Computed values

At the HSE level, tetragonal LaTeF (space group P4/nmm) shows a theoretical lowest direct bandgap of 1.143 eV. At the PBEsol+D3(BJ) level, a sheet of Bi2O2ClBr (space group P21/m) (2 layers) shows a theoretical lowest direct bandgap of 2.278 eV. At the HSE06@PBE level, a nanosheet of rhombohedral SnHfO3 (space group R-3) (2 layers) shows a theoretical lowest direct bandgap of 4.371 eV. At the LDA level, WMoTe4 (space group Pmmn) shows a theoretical lowest direct bandgap of 0.811 eV. At the PBE0@PBE level, rhombohedral GaAlO3(11-20) surface (space group R-3) (7.4 Å film) shows a theoretical lowest direct bandgap of 4.688 eV. In the lab, GaAlO3 (alloy, R-3c) shows a band gap of 6.45 eV (film, XPS energy-loss onset). At the PBE0@PBE level, orthorhombic Cs3BrI2 (space group Cmmm) shows a theoretical lowest direct bandgap of 5.735 eV. At the HSE level, tetragonal ordered Sn0.5Ge0.5O2(0 0 1) surface (space group P-421m) (12.2 Å film) shows a theoretical lowest direct bandgap of 1.703 eV. According to HSE, BeZnSnGeP4 (space group I-4) has a theoretical lowest direct bandgap of 1.880 eV. According to AM05, orthorhombic ordered MgS0.2Se0.6Te0.2(1 0 0) surface (space group Imm2) (4.3 Å film) has a theoretical lowest direct bandgap of 2.801 eV. At the LDA level, orthorhombic ordered Hf0.5Zr0.5O2(0 1 0) surface (space group Cmmm) (10.4 Å film) shows a theoretical lowest direct bandgap of 2.789 eV. According to WC, rhombohedral carbon(10-11) surface (space group R-3) (13.4 Å film, hydrogen-capped) has a theoretical lowest direct bandgap of 4.150 eV. In the lab, bulk C (diamond, Fd-3m) shows a smallest direct gap of 7.02 eV (single crystal, 295 K, reflectance). According to HSEsol, a sheet of tetradymite (Bi2Te2S) (space group R-3m) (2 layers) has a theoretical lowest direct bandgap of 1.049 eV. When bulk Bi2Te2S (R-3m) is measured, the band gap is 0.22 eV (polycrystal, from the Seebeck coefficient against temperature). At the TPSS level, orthorhombic ordered Sn0.5Si0.5O2(1 0 0) surface (space group Pmn21) (8.9 Å film) shows a theoretical lowest direct bandgap of 0.713 eV. According to HSE06@PBE, the (11-20) surface of CsNbF6 (space group R-3) (12.0 Å film) has a theoretical lowest direct bandgap of 8.108 eV. According to GGA-PBE, the (11-20) surface of GaAlN2 (space group P3m1) (7.9 Å film) has a theoretical lowest direct bandgap of 2.043 eV. According to HSEsol, monoclinic ordered Hf0.5Ti0.5O2(0 1 0) surface (space group P21/m) (5.8 Å film) has a theoretical lowest direct bandgap of 5.769 eV.